Experiment gives Pb0.5Sr0.5TiO3 (alloy) an optical gap of 3.55 eV (film). According to r2SCAN, Vac_Ti^{0} (site 2 of 2) in O6 Pb1 Sr1 Ti2 [C2/m, monoclinic] (calculated in a cell of 40 atoms) has a computed maximum gap around the Fermi energy of 1.712 eV and a computed E_LUMO − E_HOMO of 1.712 eV.
According to mBJ, In2GaAl3P6 [C2] has a computed maximum gap around the Fermi energy of 2.362 eV and a computed E_LUMO − E_HOMO of 2.362 eV.
In experiments on undoped Ca3V2O8 (R3c), the optical gap is 3.5 eV (fundamental absorption boundary, optical absorption). According to r2SCAN, Pt substituting for V in Ca3V2O8 [C2/m] (1 in 8) (remark: doubtful) has a computed maximum gap around the Fermi energy of 1.745 eV.
According to DD-RSH-CAM, As_Se (site 2 of 2) in In2 S2 Se2 Zn1 [P1, triclinic] (1 out of 10) has a computed maximum gap around the Fermi energy of 1.745 eV, a computed E_LUMO − E_HOMO of 1.745 eV, a net spin magnetisation per cell of 1 Bohr magnetons and a maximum local spin moment of 0.439 Bohr magnetons.
At the HSE06 level, Sr2CuP2O8 [C2/m] (remark: not the ground state; doubtful) shows a computed maximum gap around the Fermi energy of 3.672 eV.
According to r2SCAN+D3(BJ), a neutral Y interstitial in YScIn2N4 [P21/m] (32-atom cell) has a computed maximum gap around the Fermi energy of 1.079 eV and a computed E_LUMO − E_HOMO of 0.000 eV.
According to evGW0@r2SCAN, Ru_Mn^{0} in C6 Mn2 N6 Ru1 [P-31m, trigonal] (calculated in a cell of 30 atoms) has a computed maximum gap around the Fermi energy of 3.368 eV and a computed E_LUMO − E_HOMO of 3.368 eV.
In experiments on BeO (P63mc), the band gap is 10.4 eV. According to DD-r2SCANH, wurtzite beryllia [P6_3mc, hexagonal] has a computed maximum gap around the Fermi energy of 11.75 eV and a computed E_LUMO − E_HOMO of 11.75 eV.
According to r2SCAN+D3(BJ), S_I (next to 2 In, 1 Na and 3 Rb) in I4 In1 Na1 Rb2 [P2/m, monoclinic] (1 out of 16) has a computed maximum gap around the Fermi energy of 2.275 eV and a computed E_LUMO − E_HOMO of 0.244 eV.
According to PBEsol, Mg5S4Se [I4/mmm] has a computed maximum gap around the Fermi energy of 2.494 eV and a computed E_LUMO − E_HOMO of 2.494 eV.
At the HSE06 level, Ba1 O6 Rh1 Ta1 [P312, trigonal] shows a computed maximum gap around the Fermi energy of 1.472 eV, a computed E_LUMO − E_HOMO of 0.965 eV and a maximum local spin moment of 1.113 Bohr magnetons.
According to PBEsol, Si_Al (site 6 of 6) in Al6 As5 Ga1 P2 [R3m, rhombohedral] (1 out of 18) (remark: doubtful) has a computed maximum gap around the Fermi energy of 1.057 eV.
At the HSE06+D3(BJ) level, W3MoS5Te3 [Pm] (remark: doubtful) shows a computed maximum gap around the Fermi energy of 0.279 eV.
At the HSE06 level, As5 Ga5 In1 P1 [Pm, monoclinic] shows a computed maximum gap around the Fermi energy of 1.302 eV and a computed E_LUMO − E_HOMO of 1.302 eV.
At the HSE06 level, InGa5P2As4 [Pmm2] shows a computed maximum gap around the Fermi energy of 1.468 eV and a computed E_LUMO − E_HOMO of 1.468 eV.
At the HSE06 level, a neutral Sb-on-Al antisite (next to 4 Sb) in Al5PSb4 [I-4] (40-atom cell) shows a computed maximum gap around the Fermi energy of 0.975 eV and a computed E_LUMO − E_HOMO of 0.624 eV.
At the HSE12s level, As_P (site 2 of 5) in Al5 In1 P5 Sb1 [Cm, monoclinic] (1 out of 15) shows a computed maximum gap around the Fermi energy of 1.331 eV and a computed E_LUMO − E_HOMO of 1.331 eV.
At the HSE06 level, Cu3 La3 Sb4 [I-43d, cubic] shows a computed maximum gap around the Fermi energy of 0.543 eV and a computed E_LUMO − E_HOMO of 0.543 eV.
When WTe2 (1T') is measured, the band gap is 0.06 eV (monolayer, film, epitaxial, approximate, spin-orbit gap, STS and ARPES). At the TASK level, 2H-WTe2 [P63/mmc] shows a computed maximum gap around the Fermi energy of 1.155 eV and a computed E_LUMO − E_HOMO of 1.155 eV.
Measurements on Cu3PSe4 (Pmn21) find a band gap of 1.35 eV (optical band gap). At the HISS level, enargite-type copper selenophosphate shows a computed maximum gap around the Fermi energy of 1.914 eV and a computed E_LUMO − E_HOMO of 1.914 eV.
Measurements on undoped MgTiO3 (R-3) find a band gap of 3.7 eV (298 K). At the HSE06 level, Ir_Ti in geikielite (magnesium metatitanate) [R-3, rhombohedral] (1 out of 8) shows a computed maximum gap around the Fermi energy of 1.788 eV, a computed E_LUMO − E_HOMO of 1.689 eV, a net spin magnetisation per cell of 1 Bohr magnetons and a maximum local spin moment of 0.721 Bohr magnetons.
According to AM05, Hf1 O8 P2 Sr1 [C2/m, monoclinic] has a computed maximum gap around the Fermi energy of 4.728 eV and a computed E_LUMO − E_HOMO of 4.728 eV.
According to r2SCAN, Bi substituting for Zn in Ba2ZnO3 [C2/c] (1 in 4) has a computed maximum gap around the Fermi energy of 1.695 eV and a computed E_LUMO − E_HOMO of 0.708 eV.
At the DSH level, In3BN4 [P63mc] shows a computed maximum gap around the Fermi energy of 1.200 eV and a computed E_LUMO − E_HOMO of 1.200 eV.
In experiments on undoped GaAs (zincblende, F-43m), the band gap is 1.42 eV (300 K, spectroscopic ellipsometry). At the TASK level, Hg_Ga in wurtzite gallium(III) arsenide (1 out of 18) shows a computed maximum gap around the Fermi energy of 1.251 eV and a computed E_LUMO − E_HOMO of 0.000 eV.
According to r2SCAN+D4, In_Ca in a sheet of Br3 Ca1 Tl1 (1 out of 6) has a computed maximum gap around the Fermi energy of 1.927 eV and a computed E_LUMO − E_HOMO of 0.464 eV.
According to r2SCANh, Ba_Rb in F5 Ni1 Rb2 [P4/mmm, tetragonal] (1 out of 8) has a computed maximum gap around the Fermi energy of 2.016 eV, a computed E_LUMO − E_HOMO of 0.000 eV, a net spin magnetisation per cell of 5 Bohr magnetons and a maximum local spin moment of 1.199 Bohr magnetons.
At the HSE06 level, Vac_Y^{0} in Ag1 Se4 Sr2 Y1 [P2/m, monoclinic] (calculated in a cell of 32 atoms) (remark: doubtful: the moment doesn't fit the electron count, so bands are partly filled on this k-mesh) shows a computed maximum gap around the Fermi energy of 1.632 eV, a computed E_LUMO − E_HOMO of 0.000 eV, a net spin magnetisation per cell of 2 Bohr magnetons and a maximum local spin moment of 0.197 Bohr magnetons.
According to HISS, a 2D sheet of I2 S2 Zr1 has a computed maximum gap around the Fermi energy of 2.780 eV and a computed E_LUMO − E_HOMO of 2.780 eV.
At the HSE06 level, Sr_K in Cl2 K1 Tl1 [P4/mmm, tetragonal] (1 out of 8) shows a computed maximum gap around the Fermi energy of 2.880 eV and a computed E_LUMO − E_HOMO of 0.000 eV.
At the PBEsol level, Vac_Zn^{0} (site 4 of 5) in Mg1 S1 Se7 Zn7 [Cm, monoclinic] (calculated in a cell of 32 atoms) shows a computed maximum gap around the Fermi energy of 1.517 eV and a computed E_LUMO − E_HOMO of 0.000 eV.
In experiments on undoped Cu2CdSnS4 (tetragonal, I-42m), the band gap is 1.39 eV. According to LC-ωPBE, Mo_Sn in stannite-type CCdTS (1 out of 5) has a computed maximum gap around the Fermi energy of 6.405 eV, a computed E_LUMO − E_HOMO of 6.405 eV, a net spin magnetisation per cell of 2 Bohr magnetons and a maximum local spin moment of 1.699 Bohr magnetons.